Simulation summary

We ran MACE-MPA-0 (machine-learned potential) on Ga3Ti2AlO9 (P-3m1) and found that its average volume per atom is 12.4 A^3/atom. We ran r2SCAN on Co3Pt2Si10 (I4/mmm) and found that its average volume per atom is 13.7 A^3/atom. When PtAl (R-3m) is calculated with LDA, the average volume per atom is 14.4 A^3/atom. As measured, ZrN (Fm-3m) has a volume of 11.99 Å³/atom (diffraction). When rock-salt ZrN (Fm-3m) is calculated with PBE, the average volume per atom is 12.1 A^3/atom. When Li2CuSb (F-43m) is calculated with PBEsol, the average volume per atom is 15.3 A^3/atom. We ran PBE+D3(BJ) on Bi5SbSe4Te5 (Cm) and found that its average volume per atom is 30.9 A^3/atom. We ran PET-OMAD-S (machine-learned potential) on Hf4ZrN5 (Immm) (+1% biaxial strain in the (001) plane) and found that its average volume per atom is 11.6 A^3/atom. When Y2Sc3N5 (R-3m) is calculated with MACE-MPA-0 (machine-learned potential), the average volume per atom is 12.8 A^3/atom. In experiments on unstrained NiAl (Pm-3m), the volume is 11.96 Å³/atom (diffraction). We ran PBE on NiAl (R-3m) (under biaxial strain of +1.6% in the (0001) plane) and found that its average volume per atom is 12.9 A^3/atom. When Li3Cr2MnO6 (P-1) is calculated with PBE+U, the average volume per atom is 9.3 A^3/atom. We ran GFN1-xTB (tight binding) on WMoS2Se2 (Cm) (under biaxial strain of -1% in the (100) plane) and found that its average volume per atom is 17.9 A^3/atom. We ran PBE on TaNbV3Mn (R3m) (under biaxial strain of +2% in the (0001) plane) and found that its average volume per atom is 15.0 A^3/atom. When Mo2S3Se (P3m1) (at 1.5 GPa) is calculated with r2SCAN+D3(BJ), the average volume per atom is 17.9 A^3/atom. When InAlPAs (Pmm2) (under biaxial strain of +2.4% in the (001) plane) is calculated with PET-MAD-S 1.6+D3(BJ) (machine-learned potential), the average volume per atom is 24.4 A^3/atom. We ran LAK on YScInN3 (P3m1) and found that its average volume per atom is 13.2 A^3/atom. When InS (Pnnm) is measured, the volume is 23.29 Å³/atom (diffraction). When InS (R3m) is calculated with PBE+D3(BJ), the average volume per atom is 26.2 A^3/atom. We ran PBEsol on BaCaFe2O6 (P4/mmm) (in the ferromagnetic phase) and found that its average volume per atom is 11.1 A^3/atom. We ran PBE on ZrWC2 (Pmm2) (uniaxial strain ∥ [001]: -2%) and found that its average volume per atom is 11.8 A^3/atom. When In2Al4N5As (P3m1) is calculated with rev-vdW-DF2, the average volume per atom is 14.0 A^3/atom. We ran GFN1-xTB (tight binding) on Si5Ge3 (P-43m) (at 2 GPa) and found that its average volume per atom is 22.3 A^3/atom. When CaBe2As2 (P-3m1) is calculated with PBE+D3(BJ), the average volume per atom is 17.0 A^3/atom. When Ge2SiC (P-4m2) (under biaxial strain of +1% in the (001) plane) is calculated with PBE, the average volume per atom is 17.2 A^3/atom. Experiment gives KRuO4 (I41/a) a volume of 17.03 Å³/atom (diffraction). We ran PBEsol on KRuO4 (I41/a) and found that its average volume per atom is 16.6 A^3/atom. As measured, GaN (P63mc) at ambient pressure has a volume of 11.52 Å³/atom (diffraction). We ran GFN1-xTB (tight binding) on GaN (P-6m2) (at 10 GPa) and found that its average volume per atom is 10.8 A^3/atom. We ran PET-OMat-S+D3(BJ) (machine-learned potential) on Hf3ZrSe8 (C2/m) (-2.4% biaxial strain in the (100) plane) and found that its average volume per atom is 23.4 A^3/atom. We ran PET-OMat-S (machine-learned potential) on FeCo2 (I4/mmm) and found that its average volume per atom is 11.2 A^3/atom. When SrCaSn2O6 (Fm-3m) (at 2.5 GPa) is calculated with PET-MAD-S 1.6 (machine-learned potential), the average volume per atom is 13.0 A^3/atom. When In3GaO6 (R3) is calculated with PBE, the average volume per atom is 12.4 A^3/atom. We ran LDA on Si2CGe (P3m1) (at 12 GPa) and found that its average volume per atom is 12.8 A^3/atom. When Te (P3121) is measured, the volume is 33.77 Å³/atom (diffraction). We ran r2SCAN+D3(BJ) on t-Te and found that its average volume per atom is 34.2 A^3/atom. Experimentally, InN (P63mc) has a volume of 15.39 Å³/atom (diffraction). When rock-salt InN (Fm-3m) is calculated with vdW-DF-cx, the average volume per atom is 13.0 A^3/atom. When Cd2Si2As3Cl3 (Cm) is calculated with rev-vdW-DF2, the average volume per atom is 22.4 A^3/atom.